DFT results

Formula & Symmetry & System & Functional & Remark & Result & experiment \\
\hline
Li$_{4}$NiPdAs$_{4}$(1 0 0) surface & C2/m & 12.6 Å slab & r2SCAN meta-GGA & - & workfunction 3.37 eV & - \\
CoB & Pnma & substitutional iron on the cobalt site, 1 out of 16 & r2SCAN meta-GGA & doubtful & average DOS within approximately ±0.4 eV of the Fermi level 0.344 states/eV per atom & - \\
WGeSi & Cmcm & - & DFT-LDA & - & average DOS within approximately ±0.2 eV of the Fermi level 0.180 states/eV per atom & - \\
hexagonal NbSi$_{2}$(0001) surface & - & 6.6 Å slab & DFT (PBE) & - & average DOS within approximately ±0.2 eV of the Fermi level 0.931 states/eV per atom & - \\
TaP & I4$_{1}$md & - & DFT (PBEsol) & - & a 3.313 Å; unit cell dimension c 11.30 Å; mass density 11.35 g/cc; ⟨d$_{NN}$⟩ 2.514 Å; average distance between P and its 6 nearest neighbours 2.519 Å & a = 3.32, c = 11.34 Å (body-centred tetragonal, non-centrosymmetric, single crystal, 300 K, x-ray diffraction), density 11.1 g/cm³ (given as specific gravity) \\
Na2Mg2SbAs & Pmma & (110) surface, 4.5 Å film & HSE06 hybrid DFT & - & CBM depth below vacuum 2.48 eV & - \\
HfCd(1 1 0) surface & P4/nmm & 4.3 Å slab & r2SCAN+D3(BJ) & - & average DOS within approximately ±0.2 eV of the Fermi level 0.959 states/eV per atom & - \\
In$_{6}$Ga$_{2}$Se$_{3}$S$_{5}$ & - & two-dimensional structure & r2SCAN+D4 & doubtful & ionization potential (IP) 6.53 eV & - \\
ScGa3O6 & R3 & - & SevenNet-0 (machine-learned potential) & - & volume 10.5 Å3/atom & - \\
Ta$_{3}$CrTe$_{8}$ & - & two-dimensional structure & PW91 & not the ground state & average DOS within approximately ±0.4 eV of the Fermi level 0.488 states/eV per atom; spin polarization near the Fermi level 19.88 %; maximum local spin moment 2.422 μB & - \\
AlBN$_{2}$ & Cm & - & DFT (PBEsol) & - & volume 8.0 Å3/atom & - \\
W$_{2}$MoSi$_{6}$ & C2/m & substitutional bismuth on the silicon site (next to 2 Mo, 5 Si and 3 W), 1 out of 30 & r2SCAN meta-GGA & - & a 8.504 Å; b lattice parameter 3.232 Å; unit cell dimension c 9.702 Å; mean dopant–neighbour distance over the 10 closest atoms 2.742 Å; relative variation of the volume per atom 2.270 % & - \\